CuInW2O8 (space group P2) | HSE06 | computed largest E<sub>g</sub> near the Fermi energy: 1.660 eV | computed E<sub>gap</sub> (HOMO-LUMO): 1.660 eV
InGa<sub>3</sub>Se<sub>4</sub> (space group Imm2, No. 44) | LDA | computed largest E<sub>g</sub> near the Fermi energy: 0.530 eV | computed E<sub>gap</sub> (HOMO-LUMO): 0.530 eV
Mg2Cd4ZnSe7 (space group R3m), neutral Se vacancy (site 4 of 7), 42-atom cell | HSE06 | computed largest E<sub>g</sub> near the Fermi energy: 1.768 eV | computed E<sub>gap</sub> (HOMO-LUMO): 1.768 eV
Sc<sub>2</sub>InGa<sub>2</sub>N<sub>5</sub> (space group R-3m, No. 166) | B3PW91 | computed largest E<sub>g</sub> near the Fermi energy: 2.454 eV | computed E<sub>gap</sub> (HOMO-LUMO): 2.454 eV
Cd<sub>25</sub>Fe<sub>2</sub>S<sub>27</sub> (space group I4mm, No. 107), middle pair | r2SCAN (remark: doubtful: the moment doesn't fit the electron count, so bands are partly filled on this k-mesh) | computed largest E<sub>g</sub> near the Fermi energy: 0.466 eV | computed E<sub>gap</sub> (HOMO-LUMO): 0.000 eV
Na<sub>2</sub>GaI<sub>3</sub> (space group C2/m, No. 12), tellurium substitutional on iodine (site 1 of 2), 1 in 15 | HSE06 | computed largest E<sub>g</sub> near the Fermi energy: 2.130 eV | computed E<sub>gap</sub> (HOMO-LUMO): 0.709 eV | net magnetic moment of the simulation cell (spin only): 1 μ_B | largest single-site spin moment (m<sub>max</sub>): 0.222 μ_B
LiNbTe<sub>2</sub> (space group P6<sub>3</sub>/mmc, No. 194) | PBEsol | computed largest E<sub>g</sub> near the Fermi energy: 0.505 eV | computed E<sub>gap</sub> (HOMO-LUMO): 0.505 eV
rock-salt SnTe (space group Fm-3m), S substituting for Te, 1 in 16 | CAM-B3LYP (remark: doubtful: the cells may differ in a second way, such as a distortion that only some of them made, so their differences needn't come from the stated change) | computed largest E<sub>g</sub> near the Fermi energy: 2.358 eV | computed E<sub>gap</sub> (HOMO-LUMO): 2.358 eV; vs observed: undoped SnTe (Fm-3m): band gap = 0.2 eV
BaTb<sub>2</sub>PdO<sub>5</sub> (space group P4/mbm, No. 127), neutral palladium antisite on the barium site, 36-atom cell | HSE06 | computed largest E<sub>g</sub> near the Fermi energy: 1.746 eV | computed E<sub>gap</sub> (HOMO-LUMO): 0.000 eV | net magnetic moment of the simulation cell (spin only): 50 μ_B | largest single-site spin moment (m<sub>max</sub>): 5.990 μ_B
MgVO<sub>3</sub> (space group Cmcm, No. 63) | HSE06 | computed largest E<sub>g</sub> near the Fermi energy: 4.043 eV | computed E<sub>gap</sub> (HOMO-LUMO): 4.043 eV | largest single-site spin moment (m<sub>max</sub>): 0.784 μ_B
Mg<sub>2</sub>Cd<sub>2</sub>S<sub>3</sub>Se (space group R3m, No. 160), neutral vacancy on the sulfur sublattice (site 1 of 3), 32-atom cell | DD-RSH-CAM | computed largest E<sub>g</sub> near the Fermi energy: 2.852 eV | computed E<sub>gap</sub> (HOMO-LUMO): 2.852 eV
Al<sub>3</sub>NP<sub>2</sub> (space group P-4m2, No. 115), neutral phosphorus antisite on the aluminum site (site 2 of 3), 48-atom cell | PBEsol | computed largest E<sub>g</sub> near the Fermi energy: 0.242 eV | computed E<sub>gap</sub> (HOMO-LUMO): 0.000 eV